Computed values

formula	symmetry	case	theory	remark	formation energy [eV/atom]	lab value
Pb7S6Se	R3m	-	PBE	-	-0.4	-
ε-LiV2O5	-	-	r2SCAN+rVV10	doubtful: it includes the strain energy of another functional's geometry	-2.6	-
CoRhNi2Cu2	Pmm2	-	PET-OMat-S (machine-learned potential)	-	0.1	-
B2NP	P-6m2	-	LDA	doubtful: it includes the strain energy of another functional's geometry	0.1	-
MgCd2STe2	Imm2	-	PET-OMat-S (machine-learned potential)	-	-0.7	-
gamma-Si3N4	-	-	AM05	-	-1.1	formation enthalpy -776 kJ/mol (powder, oxide melt drop solution calorimetry)
PbSiO3	Pm-3m	-	PBE	-	-1.8	PbSiO3 (phase not stated): formation enthalpy -1145.7 kJ/mol (298 K)
ordered MgTe0.5S0.5	Cm	-	PBEsol	-	-1.1	-
Pb3SnTi2O9	P4mm	-	LDA	doubtful: it includes the strain energy of another functional's geometry	-2.3	-
wurtzite HgS	-	wurtzite starting geometry	LDA	-	-0.5	HgS (α (cinnabar), P3121): formation enthalpy -58.2 kJ/mol (298 K)
GaAlS3	Cm	-	PBEsol	-	-0.8	-
ZrTi2MoSi8	C222	-	PBE	-	-0.5	-